Computed values

DFT (PBE) predicts that a neutral Li interstitial (Liᵢ) in hafnium zirconium oxide Hf₃ZrO₈ in I-42m (24-atom supercell) has a theoretical largest energy gap near the Fermi level of 4.045 eV and a theoretical energy separation between the highest filled and lowest empty states of 0.170 eV.
HSE06@PBE predicts that the (0001) facet of indium gallium oxide InGaO₃ in R-3 (film thickness 18.8 Å) has a theoretical minimum direct band gap of 3.266 eV. As measured, bulk InGaO3 (β-Ga2O3 type, C2/m) has a band gap of 3.3 eV (approximate).
DFT (PBEsol) gives the (110) facet of CoFe intermetallic in Pm-3m (film thickness 9.9 Å) an E_vac − EF of 4.99 eV.
r2SCAN meta-GGA predicts that a 2D form of tungsten molybdenum oxide WMoO₆ in Pmn2₁ (2 monolayers) has an IP of 8.52 eV.
DFT (PBE) predicts that the (100) facet of CoCu₂ intermetallic in I4/mmm (film thickness 6.1 Å) has an E_vac − EF of 4.16 eV.
DFT-LDA predicts that Se substituting for Cl in a sheet of CrOCl (12.5% Se) has a M_tot per cell of 23 μ_B and a maximum spin magnetic moment on a single atom of 2.666 μ_B.
DFT (PBEsol) predicts that a 2D form of hafnium zirconium sulfide Hf₄ZrS₁₀ has a theoretical largest energy gap near the Fermi level of 1.081 eV and a theoretical energy separation between the highest filled and lowest empty states of 1.081 eV.
DFT (PBEsol) predicts that the (010) facet of GaPN₂O in Cm (film thickness 8.8 Å) has a surface formation energy of 2.13 J m⁻².
r2SCAN meta-GGA predicts that Ge2Si3C3Sn2 in R3m has an average DOS within approximately ±0.4 eV of the Fermi level of 0.065 states/eV per atom.
DFT (PBEsol) predicts that the (110) surface of ScTaGaAl in Pmm2 (9.4 Å film) has an average DOS within approximately ±0.2 eV of the Fermi level of 0.778 states/eV per atom.
DFT (PBEsol) gives SnSi₂Ge₃ in P3m1 a formation enthalpy of 0.07 eV atom⁻¹.
DFT (PBEsol) gives a 2D form of Nb₂TaMoS₄Se₄ an average DOS within approximately ±0.4 eV of the Fermi level of 0.577 states/eV per atom.
DFT (PBEsol) gives the (111) facet of Cu3Au-type MnPt₃ (film thickness 6.7 Å) a magnetic moment of 1.12 μB per atom.
DFT (PBE) predicts that the (11-20) surface of Pb5S4Te in R-3m (8.6 Å film) has a surface formation energy of 0.22 J m⁻².
r2SCAN+rVV10 gives InTe (indium monotelluride) in P6₃/mmc a theoretical minimum direct band gap of 0.783 eV. Experiment gives InTe (P63/mmc) a band gap of 2.1 eV (film, 1 layer, scanning tunnelling spectroscopy).
PBE+D3(BJ) gives a 2D form of ZnI₂O₆ in P3 (layer number N = 1) a vertical height h between the lowest and highest atoms of 3.226 Å and a unit-cell parameter a of 5.705 Å.
PET-OMat-S (machine-learned potential) predicts that Cs4Sb3P3 in Cm has a formation enthalpy of -0.40 eV atom⁻¹.
DFT (PBEsol) predicts that the (100) facet of niobium tungsten silicide NbWSi₄ in C2/m (film thickness 4.0 Å) has an E_vac − EF of 4.41 eV.
DFT (PBEsol) gives O at the N position (O_{N}) (next to 3 Ge and 1 Sn) in SnGe₂N₄ in Imma (sublattice concentration 1/16) (remark: doubtful) a substitution energy E_sub of -1.92 eV.
DFT (PBE) predicts that Zn3O2S in Imm2 has a unit-cell parameter a of 3.473 Å, a lattice constant b of 10.42 Å, a c lattice constant of 4.822 Å, a mass density of 4.952 g/cc, a mean NN distance of 2.059 Å and a shortest interatomic distance of 2.008 Å.
r2SCAN meta-GGA predicts that Ru₃Pt intermetallic in Imm2 has an average DOS within approximately ±0.2 eV of the Fermi level of 1.019 states/eV per atom and a mean carrier speed at the Fermi energy of 4.126 10⁵ m/s.
DFT (PBEsol) predicts that neutral antisite In on the Al sublattice (In_{Al}) (site 1 of 2) in indium aluminum nitride InAl₂N₃ in Cmc2₁ (relative to the pure elements, supercell of 24 atoms) (remark: doubtful: it relaxed to a cell whose proportions differ from the given one's by over 8%) has an energy of formation of 3.30 eV.
DFT (PBEsol) gives Sr₃CaPb₂Ti₂O₁₂ in P-4 an ω_max(Γ) of the simulation cell of 735.9 cm^-1.
PET-OMAD-S (machine-learned potential) gives the (110) facet of IrPtAl₂ intermetallic in P4/mmm (film thickness 6.1 Å) a surface formation energy of 1.88 J m⁻².
TPSS gives the (11-20) facet of SiGe in P3m1 (H-capped slab of thickness 7.9 Å) a CBM depth below vacuum of 3.39 eV.
HSE06@PBE predicts that a 2D form of PdSeO₃ (palladium selenite) in P2₁/m (layer number N = 1) has an IP of 6.33 eV.
HSE06@PBE gives a neutral Al-on-Ga antisite (site 2 of 2) in Ga2AlAs3 in P3m1 (24-atom cell) a theoretical largest energy gap near the Fermi level of 1.397 eV and a theoretical energy separation between the highest filled and lowest empty states of 1.397 eV.
r2SCAN meta-GGA predicts that the (11-20) facet of RbAsF₆ (rubidium hexafluoroarsenate) in R-3 (film thickness 11.4 Å) has a CBM depth below vacuum of 3.47 eV.
DFT-LDA predicts that Cl substituting for C in TiMoC2 in R-3m (1 in 14) (remark: doubtful: it includes the strain energy of another functional's geometry) has a substitution energy E_sub of 0.94 eV.
PET-MAD-S 1.6 (machine-learned potential) gives Al₄P₃As in R3m (remark: without LO-TO splitting) a maximum zone-center phonon frequency (no LO-TO splitting) of 466 cm^-1.
DFT (PBEsol) gives the (111) surface of W in Im-3m (3.6 Å film) a surface formation energy of 3.86 J m⁻². When W (Im-3m) is measured, the mean surface energy is 2.8 J/m² (solid-vapor surface).
PBE+D3(BJ) gives a 2D form of SnO (stannous oxide) in Pmn2₁ (layer number N = 1) an IP of 5.39 eV. Experiment gives SnO (P4/nmm) an ionisation energy of 4.65 eV (film, p-type, measured in air, photoelectron spectroscopy in air).